Calculated properties

- SnGeSb2Te5 (R3m), -1.2% (0001) biaxial strain: rev-vdW-DF2 strain-induced change in total energy 2.048 meV per atom, avg. in-plane stress (+ = tension) -0.859 GPa
- BiMnO3 (R3m): PET-OMat-S (machine-learned potential) V/N 13.3 Å³ per atom
- CsRbBi2F8 (P2/m), +1% (010) biaxial strain: CHGNet 0.3.0 (machine-learned potential) strain-induced change in total energy 0.813 meV per atom, avg. in-plane stress (+ = tension) 0.670 GPa
- Ca3BiTaO7 (I4mm): DFT-LDA (remark: doubtful: it includes the strain energy of another functional's geometry) ΔH_f -2.73 eV/atom
- Cs2SnGeBr6 (P4/m), +2.4% (100) biaxial strain: r2SCAN meta-GGA electron effective mass m* 0.13 mₑ
- perovskite KNiF3 (Pm-3m), +1.6% biaxial strain in (001), no Poisson relaxation: DFT (PBEsol) (remark: doubtful; without LO-TO splitting) highest Γ-point phonon frequency 455 1/cm; vs experiment: unstrained KNiF3 (Pm-3m): highest zone-centre phonon = 447.5 cm⁻¹ (infrared reflectivity fit)
- Ga2NP (R3m), at 9 GPa: DFT (PBE) electronic DOS in a window of about ±0.2 eV centered on the Fermi energy 0.072 states/eV per atom
- IrPtP2F2 (P3m1), at 1.5 GPa: rev-vdW-DF2 V/N 16.0 Å³ per atom
- La5Pb3 (P6_3/mcm), +2.4% (0001) biaxial strain: r2SCAN meta-GGA V/N 36.4 Å³ per atom
- In2GaN3 (I4/mmm): PET-OMat-S (machine-learned potential) isotropic shear modulus μ (Hill approximation) 96.36 GPa, Young's modulus E in the Hill approximation 242.5 GPa, elastic stiffness coefficient c11 323.3 GPa, elastic stiffness coefficient c12 59.57 GPa, elastic stiffness coefficient c13 125.3 GPa, elastic stiffness coefficient c33 238.2 GPa
- GaAlAs2 (P1), Cm order: GFN1-xTB (tight binding) V/N 22.8 Å³ per atom
- ZnSiN2 (R3m), -3% biaxial strain in the (0001) plane, other dimensions held: optB88-vdW strain-induced change in total energy 26.53 meV per atom, avg. in-plane stress (+ = tension) -14.10 GPa
- Co2GeSi (P21), -1.5% uniaxial strain along [100]: r2SCAN meta-GGA strain-induced change in total energy 2.156 meV per atom, stress along the uniaxial loading direction (positive for tension) -4.150 GPa
- SbB2N3 (Cmc21): DFT (PBEsol) ρ 5.436 g/cc, mean NN distance 1.639 angstrom, a-axis lattice constant 2.674 angstrom, unit cell dimension b 20.05 angstrom, c-axis length 4.225 angstrom, avg. NN distance at the Sb site (4 neighbors) 2.310 angstrom
- SnHfO4 (P-42_1m), +3% [110] uniaxial strain: r2SCAN meta-GGA theoretical VBM–CBM gap 3.18 eV
- LiIrAu (Imma), -1.2% uniaxial strain along [100]: PET-OMat-S (machine-learned potential) V/N 17.8 Å³ per atom